KCuZrF7 (Cmcm): theory against experiment

### Volume
| source | value | notes |
|---|---|---|
| lab | 13.39 Å³/atom | diffraction |
| DFT-r2SCAN | 13.35 Å³/atom | calculated |
| r²SCAN+U | 13.31 Å³/atom | calculated |